Computed values

CdZrSb2 (No. 156)
functional: DFT-PBEsol
formation energy per atom: -0.07 eV atom⁻¹

SnSSe (No. 156), isolated sheet, number of layers: 5
functional: HSEsol
calculated minimum direct band gap: 1.616 eV

wurtzite BN
functional: DFT-PBEsol
average volume per atom: 5.9 Å3/atom
experiment: BN (F-43m): volume 5.91 Å³/atom (diffraction)

ordered Mg0.75Zn0.25Se (No. 65)
functional: HSEsol
calculated VBM–CBM gap: 1.19 eV

MoReS4 (No. 51)
functional: vdW-DF2
DOS near EF (about ±0.4 eV): 0.512 states/eV per atom

KNaBiNbO6 (No. 216)
functional: revTPSS
remark: doubtful
mh* (harmonic average over directions): 1.491 mₑ

Cs2Pb2BrCl5 (No. 139)
functional: DFT-PBEsol
average volume per atom: 36.1 Å3/atom

C15 TaV2 (No. 227), neutral vacant tantalum site (Va_Ta), 24-atom supercell, V-rich conditions
functional: DFT-PBE
E_form: 5.05 eV